{"compound": "InBi (indium monobismuthide)", "space_group": "F-43m, cubic", "method": "GGA-PBEsol", "a-axis lattice constant [Å]": 6.702, "theoretical density [g/cm^3]": 7.144, "mean nearest-neighbour distance [Å]": 2.902, "minimum distance between any two atoms [Å]": 2.902}
{"compound": "Ti2NbAl5", "space_group": "Pmm2, orthorhombic", "system": "under -3% of biaxial strain in the (100) plane ({100} on the underlying tetragonal axes)", "method": "GGA-PBE", "a-axis lattice constant [Å]": 3.918, "lattice constant b [Å]": 4.011, "unit-cell parameter c [Å]": 7.942}
{"compound": "ordered Hf0.2Zr0.8N", "space_group": "I4/m, tetragonal", "method": "PW91", "electronic DOS in a window of about ±0.4 eV centered on the Fermi energy [states/eV per atom]": 0.321}
{"compound": "ordered GeSe0.75Te0.25", "system": "Al_{Ge} (next to 2 Se and 1 Te) in a sheet, 1 in 16", "method": "GGA-PBEsol", "remark": "doubtful", "cell spin magnetic moment [μB]": 0.500, "largest local spin magnetic moment μ_spin [μB]": 0.070}
{"compound": "Ba2SnTiO6", "space_group": "Fm-3m, cubic", "system": "Ta_{Sn}, 1 in 4", "method": "GGA-PBEsol", "remark": "doubtful", "cell spin magnetic moment [μB]": 0.214, "largest local spin magnetic moment μ_spin [μB]": 0.052}
{"compound": "Tl4V2O7", "space_group": "P-3m1", "system": "(10-10) surface, 5.3 Å film", "method": "GGA-PBE", "mean nearest-neighbour distance [Å]": 1.973, "height difference between the highest and lowest nuclei in the film [Å]": 3.529, "minimum distance between any two atoms [Å]": 1.643}
{"compound": "NiFe", "space_group": "R-3m, rhombohedral", "system": "(10-10) face, 4.3 Å film", "method": "GGA-PBEsol", "mean nearest-neighbour distance [Å]": 2.373, "height difference between the highest and lowest nuclei in the film [Å]": 3.296, "minimum distance between any two atoms [Å]": 2.328}
{"compound": "rock-salt yttrium monobismuthide", "space_group": "Fm-3m, cubic", "method": "GGA-PBE", "bulk modulus B [GPa]": 54}
{"compound": "TiSe", "space_group": "Pnma", "method": "GGA-PBEsol", "mean atomic volume [Å³ per atom]": 16.8, "measured": "volume = 17.56 Å³/atom (diffraction)"}
{"compound": "NbWSi4", "space_group": "Cmmm", "system": "(100) surface, 6.9 Å film", "method": "GGA-PBEsol", "electronic DOS in a window of about ±0.2 eV centered on the Fermi energy [states/eV per atom]": 0.802}
{"compound": "monoclinic AlNbO4", "space_group": "C2/m", "system": "(001) surface, 18.5 Å film", "method": "HSE06@PBE", "calculated direct gap Eg,dir [eV]": 5.382}
{"compound": "InGa2Al2P5", "space_group": "Imm2, orthorhombic", "system": "(100) face, 5.9 Å film", "method": "GGA-PBEsol", "mean nearest-neighbour distance [Å]": 2.370, "height difference between the highest and lowest nuclei in the film [Å]": 4.507, "minimum distance between any two atoms [Å]": 2.329}
{"compound": "NaZnSb (sodium zinc antimonide)", "space_group": "P4/nmm, tetragonal", "system": "Ag_{Zn}, 1 in 8", "method": "GGA-PBE", "electronic DOS in a window of about ±0.4 eV centered on the Fermi energy [states/eV per atom]": 0.155}
{"compound": "MoReSe4", "space_group": "Cm", "system": "sheet, 1 layer", "method": "PBE+D3(BJ)", "electronic DOS in a window of about ±0.2 eV centered on the Fermi energy [states/eV per atom]": 0.427}
{"compound": "Sn4Si4C5Ge3", "space_group": "Pm", "system": "P substituting for C (next to 3 Si), 20% P", "method": "WC", "electronic DOS in a window of about ±0.4 eV centered on the Fermi energy [states/eV per atom]": 0.235}
{"compound": "Sn3S5Se", "space_group": "P3m1, trigonal", "method": "SevenNet-l3i5+D3(BJ) (machine-learned potential)", "formation energy per atom [eV/atom]": -0.51}
{"compound": "BeCo2Si", "space_group": "Fm-3m, cubic", "system": "(110) face, 7.5 Å film", "method": "MACE-MPA-0 (machine-learned potential)", "specific surface energy [J/m²]": 2.15}
{"compound": "MgZnAl4S8", "space_group": "F-43m, cubic", "method": "LDA", "mean atomic volume [Å³ per atom]": 18.1}
{"compound": "Cd2Hg5Te7", "space_group": "R3m, rhombohedral", "method": "GGA-PBEsol", "a-axis lattice constant [Å]": 4.609, "unit-cell parameter c [Å]": 78.78}
{"compound": "ZnSiO3", "space_group": "C2/m", "method": "rigid-ion Morse (force field)", "remark": "doubtful: it relaxed to a cell whose proportions differ from the given one's by over 8%", "mean atomic volume [Å³ per atom]": 10.8, "measured": "ZnSiO3 (C2/c): volume = 11.05 Å³/atom (diffraction)"}
{"compound": "WS2 (tungsten disulphide)", "space_group": "P6_3/mmc, hexagonal", "system": "free-standing 2D crystal, 1 layer", "method": "PBE+D3(BJ)", "cleaving energy [J/m²]": 0.55}
{"compound": "BaLiTeF", "space_group": "P4/nmm, tetragonal", "system": "(100) face, 8.9 Å film", "method": "PBE0@PBE", "conduction band minimum below the vacuum level [eV]": 1.40}
{"compound": "HfPdSi", "space_group": "Pnma, orthorhombic", "system": "neutral Pd_{Hf}, 24-atom cell, from the pure elements", "method": "PET-MAD-S 1.6 (machine-learned potential)", "formation enthalpy [eV]": 1.94}
{"compound": "rock-salt muriate of potash", "space_group": "Fm-3m, cubic", "system": "(001) face, 18.7 Å film", "method": "GGA-PBEsol", "mean nearest-neighbour distance [Å]": 3.103, "height difference between the highest and lowest nuclei in the film [Å]": 15.63}
{"compound": "Ta3Ge4Si2", "space_group": "C2, monoclinic", "method": "optB86b-vdW", "electronic DOS in a window of about ±0.2 eV centered on the Fermi energy [states/eV per atom]": 0.389}
{"compound": "ScTaPt2Ga2", "space_group": "Pmc2_1, orthorhombic", "method": "GGA-PBEsol", "electronic DOS in a window of about ±0.4 eV centered on the Fermi energy [states/eV per atom]": 0.627}
{"compound": "CuPt-ordered InGaAs2", "space_group": "R3m", "system": "(11-20) surface, 6.2 Å film", "method": "GGA-PBE", "conduction band minimum below the vacuum level [eV]": 4.35}
{"compound": "α-quartz silicon dioxide", "system": "(0001) face, 7.3 Å film", "method": "HSE06@PBE", "calculated direct gap Eg,dir [eV]": 5.439, "measured": "bulk SiO2 (P42/mnm): optical gap = 8.75 eV (single crystal, 290 K, optical absorption threshold)"}
{"compound": "Nb2SC MAX phase", "system": "neutral C_{i}, 32-atom cell, from the pure elements", "method": "TPSS", "remark": "doubtful: it includes the strain energy of another functional's geometry", "formation enthalpy [eV]": 3.84}
{"compound": "AuIn2Sn2", "space_group": "Fmm2, orthorhombic", "system": "(010) face, 7.3 Å film", "method": "GGA-PBEsol", "electronic DOS in a window of about ±0.2 eV centered on the Fermi energy [states/eV per atom]": 0.472}
{"compound": "Ga4N2PAs", "space_group": "P3m1, trigonal", "method": "PBE+D3(BJ)", "electronic DOS in a window of about ±0.4 eV centered on the Fermi energy [states/eV per atom]": 0.076}
{"compound": "NbFeCoSi", "space_group": "F-43m", "method": "MACE-MPA-0 (machine-learned potential)", "remark": "without LO-TO splitting", "highest-frequency Γ mode without LO–TO splitting [cm-1]": 303}